{"formula": "Au₅Mn", "sg": "Cmmm", "xc": "PET-OMat-S (machine-learned potential)", "atomic volume [Å^3/atom]": 17.5}
{"formula": "V₂Mo₂C₃", "sg": "R3m", "case": "P = 12 GPa", "xc": "PBEsol+DMFT", "largest screened d-shell local moment in the paramagnetic phase [μB]": 0.183, "largest instantaneous d-shell magnetic moment [μB]": 1.748, "quasiparticle mass enhancement": 1.166}
{"formula": "davemaoite (CaSiO₃)", "sg": "Pm-3m", "case": "under biaxial strain of -2.25% in the (001) plane, other dimensions fixed", "xc": "DFT (PBEsol)", "conduction-band effective mass [m_0]": 0.42}
{"formula": "ScAl3S4F4", "sg": "P3m1", "xc": "SevenNet-0+D3(BJ) (machine-learned potential)", "formation energy from the elements [eV atom⁻¹]": -2.06}
{"formula": "CaPdAgPb2", "sg": "I-4m2", "xc": "HSE06 hybrid DFT", "electronic DOS in a window of about ±0.2 eV centered on the Fermi energy [states/eV per atom]": 0.386}
{"formula": "NiAu2InBi", "sg": "P3m1", "xc": "HSE06 hybrid DFT", "formation energy from the elements [eV atom⁻¹]": 0.07}
{"formula": "CSe₂", "sg": "Cmce", "case": "P = 3 GPa", "xc": "rVV10", "atomic volume [Å^3/atom]": 23.2}
{"formula": "NiAu6In2", "sg": "C2/m", "xc": "SevenNet-l3i5 (machine-learned potential)", "remark": "without LO-TO splitting", "highest Γ-point phonon frequency [1/cm]": 140}
{"formula": "NiPtCoFe", "sg": "P2/m", "case": "-1% isotropic strain within the (100) plane", "expt.": "unstrained Fe0.25Co0.25Ni0.25Pt0.25 (alloy, Fm-3m): saturation moment per atom = 1.456 μB (50 K, isothermal magnetization curve)", "xc": "DFT (PBEsol)", "magnetic moment [μB/atom]": 1.35}
{"formula": "D022 VPt3", "sg": "I4/mmm", "case": "-1% uniaxial strain along [001]", "expt.": "unstrained VPt3 (I4/mmm): saturation moment per atom = 0.025 μB (4.2 K, high-field magnetization to 150 kOe)", "xc": "TM", "magnetic moment [μB/atom]": 0.18}
{"formula": "AlRuLa₃", "sg": "Fmmm", "xc": "r2SCAN meta-GGA", "atomic volume [Å^3/atom]": 27.1}
{"formula": "CdCu₄Zr", "sg": "F-43m", "xc": "HSE06 hybrid DFT", "lowest optical phonon frequency at Γ (imaginary shown as negative) [1/cm]": 109.2}
{"formula": "C₄H₆N₂Te₂Ge", "sg": "Pmmn", "case": "P = 4 GPa", "xc": "CAM-B3LYP+SOC", "theoretical bandgap [eV]": 5.51}
{"formula": "Pt₂VSnSe₈", "sg": "P2/m", "xc": "r²SCAN+rVV10", "average distance from the Sn site to its 6 nearest neighbors [Å]": 2.678}
{"formula": "HfTiScN", "sg": "P-3m1", "xc": "PET-MAD-S 1.6 (machine-learned potential)", "c44 [GPa]": 50.11, "ν_VRH": 0.262, "aggregate compressional wave velocity VP [km s⁻¹]": 5.415, "transverse sound velocity vt of the polycrystalline aggregate [km s⁻¹]": 3.073, "θD^el [K]": 403.6}
{"formula": "PtSn₂Se₆", "sg": "P-3m1", "xc": "BEEF-vdW", "remark": "without LO-TO splitting", "highest Γ-point phonon frequency [1/cm]": 247}